Computed values

In experiments on MnF2 (rutile, P42/mnm), the ordered moment is 5 μB (for Mn). Within DFT-r2SCAN, cotunnite-type MnF₂ (Pnma) (remark: not the ground state) is found to have a maximum atom-resolved spin moment of 4.477 μ_B.
Within BEEF-vdW, FeVMn₄Ge₂N₂ (I422) is found to have a maximum atom-resolved spin moment of 1.980 μ_B.
A neutral Sb-on-Cu antisite in Gd3Cu3Sb4 (I-43d) (40-atom cell) was studied in r²SCAN50, where its maximum atom-resolved spin moment equals 7.108 μ_B.
In experiments on Gd2O2S (P-3m1), the ordered moment is 6.78 μB (powder, for Gd, 1.8 K, magnetisation plateau above 12 T). Within HSE03, Gadox (Gd₂O₂S) is found to have a maximum atom-resolved spin moment of 6.932 μ_B.
Within N12-SX, Cs2CrF6 (Fm-3m) is found to have a maximum atom-resolved spin moment of 1.846 μ_B.
Within HISS, the (110) surface of K2MnHgCl6 (P-1) (10.8 Å film) (remark: not the ground state) is found to have a maximum atom-resolved spin moment of 4.590 μ_B.
The (001) face of MnMgF₄ (C2/c) (d_slab = 7.3 Å) was studied in r²SCAN+rVV10, where its maximum atom-resolved spin moment equals 4.322 μ_B.
NiCsBr₃ (P6₃/mmc) was studied in GAM, where its maximum atom-resolved spin moment equals 1.328 μ_B.
Within DFT-HSE06, a film, in (110) orientation, of VTiO₄ (~14 Å slab cut parallel to the {112} planes of the tetragonal parent structure) is found to have a maximum atom-resolved spin moment of 1.256 μ_B.